Computed values

With DFT-PBE, we obtain for the VOTe (100) surface (Cmmm) (9.6 Å film) a surface formation energy of 0.19 J m⁻². Calculations on a manganese substitutional on ruthenium (Mn_Ru) in Ru2CoSn (Fm-3m) (1 in 16) with DFT-PBE (remark: doubtful) yield a total spin magnetic moment of the cell of 28.2 Bohr magnetons. Calculations on rutile VO2 with DFT-PBEsol yield a cell volume per atom of 9.6 Å3/atom. Measurements on VO2 (P42/mnm) find a volume of 9.77 Å³/atom (diffraction). Calculations on the (100) surface of WMoSi4 (C2/m) (7.8 Å film) with DFT-PBEsol yield a vacuum work function of 4.51 eV.